Calculated properties

When triclinic C13H19N5O3 [P-1, #2] is calculated with r²SCAN+rVV10, the energy of formation is -0.26 eV per atom.

We ran r²SCAN+rVV10 on Ca6TeS4 [Cmcm] and found that its energy of formation is -2.07 eV per atom.

We ran r²SCAN+U+rVV10 on triclinic NiCu2Rb2Cl6 [P-1, #2] and found that its energy of formation is -1.30 eV per atom.

We ran r2SCAN meta-GGA on YbB4O7 [Pmn21] and found that its energy of formation is -2.76 eV per atom.

When monoclinic Zr2AgLi3S6 [C2/m, #12] is calculated with r2SCAN meta-GGA, the energy of formation is -1.50 eV per atom.

When triclinic Zr3PoCl7 [P1, #1] is calculated with r²SCAN+rVV10, the energy of formation is -1.91 eV per atom.

When triclinic C6H10NO5P [P-1, #2] is calculated with r²SCAN+rVV10, the energy of formation is -0.70 eV per atom.

We ran r2SCAN meta-GGA on tetragonal SnCo4Ti3 [P4/mmm, #123] and found that its energy of formation is -0.38 eV per atom.

We ran r2SCAN meta-GGA on tetragonal Zn2Ru2YC [P4/mmm, #123] and found that its energy of formation is -0.33 eV per atom.

When tetragonal Mn2LaSi2B [P4/mmm, #123] is calculated with r2SCAN meta-GGA, the energy of formation is -0.49 eV per atom.

We ran r²SCAN+U on orthorhombic MnSe2O5 [Pbcn, #60] and found that its energy of formation is -1.24 eV per atom.

When CaMgPt2Al [I-4m2] is calculated with r2SCAN meta-GGA, the energy of formation is -0.97 eV per atom.

When trigonal Zn2Ni3Zr [P-3m1, #164] is calculated with r2SCAN meta-GGA, the energy of formation is -0.32 eV per atom.

We ran r2SCAN meta-GGA on monoclinic FeCe8S17 [C2/m, #12] and found that its energy of formation is -1.93 eV per atom.

We ran r2SCAN meta-GGA on Yb3Ni6Si2 [Im-3m] and found that its energy of formation is -0.55 eV per atom.

We ran r2SCAN meta-GGA on triclinic FrSbBrF3 [P-1, #2] and found that its energy of formation is -2.35 eV per atom.

Experiment gives Ga2Ca (P63/mmc) a formation enthalpy of -116 kJ/mol (give or take 0.05, at 298 K, by liquid-gallium solution calorimetry). We ran r2SCAN meta-GGA on AlB2-type Ga2Ca [P6/mmm, #191] and found that its energy of formation is -0.58 eV per atom.

When orthorhombic Ag3CuCa2 [Fmmm, #69] is calculated with r2SCAN meta-GGA, the energy of formation is -0.19 eV per atom.

We ran r2SCAN meta-GGA on orthorhombic MgAg5S4 [Immm, #71] and found that its energy of formation is -0.35 eV per atom.

When tetragonal GaZn2Hf [P4/mmm, #123] is calculated with r2SCAN meta-GGA, the energy of formation is -0.39 eV per atom.

We ran r2SCAN meta-GGA on hexagonal Ca7Sr2 [P-62m, #189] and found that its energy of formation is 0.04 eV per atom.

When monoclinic AcCeCs2Se4 [P2/m, #10] is calculated with r²SCAN+rVV10, the energy of formation is -2.06 eV per atom.

We ran r2SCAN meta-GGA on orthorhombic CoNbP2 [Pnma, #62] and found that its energy of formation is -0.78 eV per atom.

When triclinic Hg3OCl2 [P-1, #2] is calculated with r²SCAN+rVV10, the energy of formation is -0.58 eV per atom.